Simulation summary

tetragonal TaBiBa<sub>2</sub>O<sub>6</sub> (P4/mmm)
functional: MACE-MPA-0 (machine-learned potential)
atomic volume: 16 Å³/atom

orthorhombic ordered TaSi<sub>0.75</sub>Ge<sub>0.25</sub> (Pmmm), 10 GPa
functional: GGA-PBE
atomic volume: 15 Å³/atom

monoclinic NiNa<sub>2</sub>O<sub>2</sub> (P2<sub>1</sub>/m)
functional: GGA-PBEsol
atomic volume: 12 Å³/atom
experiment: NiNa2O2 (Cmc21): volume 11.84 Å³/atom (diffraction)

Sr2TiFeO6 (P4/mmm)
functional: PET-OMat-S (machine-learned potential)
atomic volume: 12 Å³/atom

zincblende cadmium selenide
functional: MACE-MPA-0+D3(BJ) (machine-learned potential)
atomic volume: 29 Å³/atom
experiment: CdSe (P63mc): volume 28.05 Å³/atom (diffraction)

monoclinic AlZnRe<sub>2</sub>Mo<sub>2</sub> (Cm), +1.2% equibiaxial strain in (100)
functional: GGA-PBE
atomic volume: 15 Å³/atom

PbSnO2 (R3m)
functional: MACE-MPA-0 (machine-learned potential)
atomic volume: 19 Å³/atom

ZnTe (zinc telluride)
functional: SevenNet-0 (machine-learned potential)
atomic volume: 30 Å³/atom
experiment: volume 28.22 Å³/atom (diffraction)

orthorhombic Si<sub>2</sub>C<sub>3</sub> (Imma), 6 GPa
functional: GGA-PBEsol
atomic volume: 9 Å³/atom

tetragonal GaIn<sub>2</sub>N<sub>3</sub> (I-4m2)
functional: MACE-MPA-0 (machine-learned potential)
atomic volume: 15 Å³/atom

Ti2Nb2VN5 (R3m), +1.5% biaxial strain in the (0001) plane
functional: r²SCAN
atomic volume: 10 Å³/atom

trigonal ordered CdSe<sub>0.5</sub>Te<sub>0.5</sub> (P3m1), -3% equibiaxial strain in (0001)
functional: PET-OMat-S (machine-learned potential)
atomic volume: 32 Å³/atom